Computed values

- Pd: HSEsol volume 14.5 Å³ per atom [observed: volume = 14.75 Å³/atom (diffraction)]
- YbVO<sub>4</sub> (I4<sub>1</sub>/amd): RPBE volume 13.9 Å³ per atom [observed: volume = 12.87 Å³/atom (diffraction)]